First-principles data

Q: What does DFT (PBEsol) give for MnCo3 (space group P63/mmc) (+1% biaxial strain in the (0001) plane)?
A: The V/N is 10.1 Å³/atom.

Task: estimate the DFT (PBEsol) result for InSb (space group Pmna) (+3% uniaxial strain along [001]).
Answer: V/N 27.6 Å³/atom
When unstrained InSb (F-43m) is measured, the volume is 33.85 Å³/atom (diffraction).

Q: What does r²SCAN-L give for tetragonal PdIn2Br4Cl2 (space group I4/mmm, No. 139) (uniaxial strain ε = -0.5% along [001])?
A: The V/N is 28.4 Å³/atom.

Task: estimate the DFT-LDA result for tetragonal CBrN (space group P4/nmm, No. 129) (at 1.5 GPa).
Answer: V/N 18.4 Å³/atom

Q: What does DFT (PBEsol) give for tetragonal MnFeCo3Ni3 (space group P4mm, No. 99)?
A: The V/N is 10.6 Å³/atom.

Q: What does DFT (PBEsol) give for monoclinic CuAgAl2S3Te (space group Cm, No. 8)?
A: The V/N is 21.2 Å³/atom.

Task: estimate the r2SCAN meta-GGA result for Sc6Co3AsP2 (space group C2) (at 2.5 GPa).
Answer: V/N 16.4 Å³/atom

Q: What does OFR2 give for rhombohedral Mo4C3 (space group R-3m, No. 166)?
A: The V/N is 11.4 Å³/atom.